Computed values

Calculations on In₂BiSe (No. 65) with GGA-PBEsol yield an average DOS within approximately ±0.4 eV of the Fermi level of 0.356 states/eV per atom.
Calculations on BaCaLi₂Bi₄ (No. 74) with r2SCAN meta-GGA yield a density ρ of 6.968 g/cm³, a mean nearest-neighbor separation of 3.032 Å, an a of 6.561 Å, a lattice parameter b of 6.728 Å, a lattice constant c of 22.18 Å and a mean Li-site bond distance (CN = 8) of 3.078 Å.
Calculations on W₃Ir (No. 223) with LAK yield an average volume per atom of 16.0 Å³ per atom.
Calculations on BaPbTi₂O₆ (No. 38) with r2SCAN meta-GGA yield an average volume per atom of 12.8 Å³ per atom.
Calculations on Rb2VCl2Br4 (I4/mmm) (spins up-up-down) with rMS-RPBEl yield a magnetic moment per atom of 0.04 μ_B/atom.
Calculations on MoMnAs (No. 129) (-1.5% [100] uniaxial strain) with GGA-PBEsol yield a lattice constant c of 6.344 Å, a density ρ of 8.336 g/cm³, a mean nearest-neighbor separation of 2.513 Å, a min. Mn–1NN distance of 2.450 Å, a distance from Mn to its farthest first-shell neighbor of 2.784 Å and an average transverse strain of 0.667 %.
With GGA-PBEsol, we obtain for In3Ga3P5As (P3m1) an elastic constant C13 of 38.36 GPa, an elastic constant C33 of 144.4 GPa, an elastic constant C44 of 33.95 GPa, a Hill-averaged Poisson ratio of 0.271, a theoretical Vickers hardness (Hv, empirical model) of 5.825 GPa and a longitudinal wave speed cL in a polycrystal of 5.119 km s⁻¹.
Calculations on BaSrScTiO₆ (No. 216) with r2SCAN+rVV10 yield a formation energy from the elements of -3.33 eV atom⁻¹.
With r2SCAN meta-GGA, we obtain for TiTaCr (No. 74) an a of 4.855 Å, a lattice parameter b of 5.308 Å, a lattice constant c of 7.097 Å, a density ρ of 10.20 g/cm³ and a mean nearest-neighbor separation of 2.618 Å.
Calculations on SnIn4Se7 (P-3m1) with rev-vdW-DF2 yield an average volume per atom of 25.8 Å³ per atom.
With revTPSS, we obtain for cubic LaFeO₃ (No. 221) an average DOS within approximately ±0.2 eV of the Fermi level of 0.493 states/eV per atom, an electron spin polarization in an energy window around EF of -60.86 % and a highest spin moment of any atom of 2.551 Bohr magnetons. When LaFeO3 (orthorhombic perovskite, Pnma) is measured, the ordered moment is 3.9 μB (for Fe).
With M06, we obtain for titanite-type CaGe₂O₅ (No. 15) a theoretical energy band gap of 5.31 eV.